compound & symmetry & system & lab value & method & remark & result \\
\hline
rhombohedral ordered Ge$_{1.5}$Si$_{1.5}$N$_4$ & R3 & neutral nitrogen vacancy defect ($\mathrm{Vac_{N}}$) (next to 3 Ge), 28-atom simulation cell, with respect to the elemental phases & - & MS2 & doubtful: it includes the strain energy of another functional's geometry & E$_{form}$ 2.50 eV \\
RbBa2PCl2 & P-6m2 & - & - & PBEsol & - & VRH shear modulus G 12.37 GPa; VRH-averaged elastic modulus E 31.93 GPa; elastic stiffness constant C$_{11}$ 44.19 GPa; elastic stiffness constant C$_{12}$ 20.96 GPa; elastic stiffness constant C$_{13}$ 12.52 GPa \\
monoclinic AgSe & C2/c & (010) surface, d$_{slab}$ = 6.2 Å & - & PBEsol & - & E$_{vac}$ − E$_F$ 4.98 eV \\
monoclinic ordered NiGe$_{0.5}$Si$_{0.5}$ & P2$_1$/m & (010) surface, d$_{slab}$ = 6.9 Å & - & PBE & - & electronic density of states near the Fermi level (within about 0.2 eV) 0.463 states/eV per atom \\
orthorhombic SnFeMn$_2$ & Ama2 & (100) surface, d$_{slab}$ = 4.3 Å & - & LDA & doubtful: it includes the strain energy of another functional's geometry & surface energy 1.75 J m⁻² \\
Cd3SSeTe & Imm2 & (100)-oriented surface, 6.6 Å film & - & HSE06@PBE & - & electron affinity χ 3.97 eV \\
monoclinic ordered Si$_{1.5}$Ge$_{0.5}$C & C2 & - & - & PBE & - & electronic density of states near the Fermi level (within about 0.4 eV) 0.198 states/eV per atom \\
orthorhombic ordered Cd$_{0.5}$Zn$_{0.5}$Se & Pmc2$_1$ & neutral interstitial cadmium ($\mathrm{Cd_{i}}$), 32-atom simulation cell, with respect to the elemental phases & - & RPBE & doubtful & E$_{form}$ 1.89 eV \\
monoclinic ordered Hf$_{0.5}$Zr$_{0.5}$Se$_3$ & Pm & - & - & PBE & - & electronic density of states near the Fermi level (within about 0.2 eV) 0.134 states/eV per atom \\
monoclinic Al$_6$Ag & C2/m & neutral aluminum vacancy defect ($\mathrm{Vac_{Al}}$) (next to 1 Ag and 11 Al), supercell of 28 atoms & - & PBEsol & - & avg. 1NN radial relaxation around the defect (+ outward, − inward) -0.050 Å; largest displacement of a host atom 0.094 Å \\
Al3Sb2P & Cmc21 & - & - & PBEsol & - & calculated smallest direct gap 1.326 eV \\
cubic ordered Sn$_{0.375}$Si$_{0.125}$Ge$_{0.5}$ & P$\bar{4}$3m & - & - & PBEsol & - & B$_0$ 58 GPa \\
TiAl2GaO6 & R3 & - & - & MACE-MPA-0 (machine-learned potential) & - & VRH shear modulus G 91.36 GPa; VRH-averaged elastic modulus E 237.9 GPa; elastic stiffness constant C$_{11}$ 357.2 GPa; elastic stiffness constant C$_{12}$ 167.0 GPa; elastic stiffness constant C$_{13}$ 117.6 GPa; elastic stiffness constant C$_{33}$ 302.5 GPa \\
InGaAl6P6As2 & Cm & - & - & PBE & doubtful & electron effective mass m* 0.34 m0 \\
TiO2 & Pnma & (010) surface, 7.5 Å film & bulk TiO2 (anatase, I41/amd): smallest direct gap = 3.5 eV & HSE06 & - & calculated smallest direct gap 4.910 eV \\
monoclinic NbTaO$_5$ & P2$_1$/m & - & - & PBE & - & cell parameter a 3.871 Å; lattice parameter b 7.753 Å; lattice parameter c 6.824 Å \\
tetragonal Co$_2$CeSi$_2$ & I4/mmm & (100) surface, d$_{slab}$ = 5.8 Å & - & PBE & - & E$_{vac}$ − E$_F$ 3.94 eV \\
InTe & C2/m & - & InTe (Fm-3m): volume = 29.22 Å³/atom (diffraction) & PBEsol & - & V/N 30.2 A^3/atom \\
orthorhombic AlGaInAs$_3$ & Imm2 & neutral gallium vacancy defect ($\mathrm{Vac_{Ga}}$), 30-atom simulation cell, with respect to the elemental phases & - & PBEsol & - & E$_{form}$ 3.45 eV \\
InGaSe2 & P-3m1 & sheet, 1 layer & - & PBE+D3(BJ) & - & energy of cleavage 0.30 J m⁻² \\
InGaN2 & - & (010) film, about 12 Å thick (on the ordered crystal's own axes), with Sc for the outermost In & - & PBEsol & - & mean nearest-neighbour (NN) spacing 1.984 Å; out-of-plane distance between the outermost atoms 9.386 Å; nearest-neighbor distance between a substituted site and the rest of the film 1.986 Å \\
monoclinic ordered Si$_{2.5}$Ge$_{0.5}$C$_2$ & Cm & neutral interstitial germanium ($\mathrm{Ge_{i}}$), supercell of 30 atoms & - & rev-vdW-DF2 & doubtful: the average over energy may be far from the value at the Fermi level itself, and can even change the other way & electronic density of states near the Fermi level (within about 0.4 eV) 0.099 states/eV per atom \\
aluminium arsenide (AlAs) & - & thin (110)-oriented layer, approx. thickness 12 Å, Sb instead of the outermost As & - & r2SCAN & - & calculated smallest direct gap 1.234 eV \\
triclinic TaW$_6$ & P$\bar{1}$ & - & - & r2SCAN & - & V/N 16.1 A^3/atom \\
trigonal InAgAu$_3$ & P3m1 & neutral gold vacancy defect ($\mathrm{Vac_{Au}}$) (next to 2 Ag, 6 Au and 3 In), supercell of 30 atoms & - & PBE & doubtful & electronic density of states near the Fermi level (within about 0.4 eV) 0.385 states/eV per atom \\
rhombohedral AlBNP & R3m & neutral interstitial phosphorus ($\mathrm{P_{i}}$), supercell of 28 atoms & - & TPSS & doubtful & net spin magnetisation per cell 0.458 μB; maximum spin magnetic moment on a single atom 0.092 μB \\
trigonal MoTiSSe$_3$ & P3m1 & - & - & GFN1-xTB (tight binding) & doubtful: it relaxed to a cell whose proportions differ from the given one's by over 8% & electronic density of states near the Fermi level (within about 0.4 eV) 0.513 states/eV per atom \\
BaSi & Cmcm & (100) surface, 9.9 Å film & - & optB88-vdW & - & calculated VBM–CBM gap 0.00 eV \\
chalcopyrite CGSe & - & - & volume = 21.76 Å³/atom (293 K, diffraction) & SevenNet-l3i5 (machine-learned potential) & - & V/N 22.6 A^3/atom \\
filled skutterudite Fe$_4$LaSb$_{12}$ & - & neutral iron-on-antimony antisite defect ($\mathrm{Fe_{Sb}}$), supercell of 34 atoms & - & PBE & doubtful & net spin magnetisation per cell 1.212 μB; maximum spin magnetic moment on a single atom 2.532 μB \\
tetragonal InYN$_2$ & P4/nmm & (100) surface, d$_{slab}$ = 8.6 Å & - & rSCAN & - & electron affinity χ 3.80 eV \\
rhombohedral silver indium ditelluride (AgInTe$_2$) & R$\bar{3}$m & indium-site zinc ($\mathrm{Zn_{In}}$), 1 in every 7 substituted & - & r2SCAN & - & ΔE$_{sub}$ 0.69 eV \\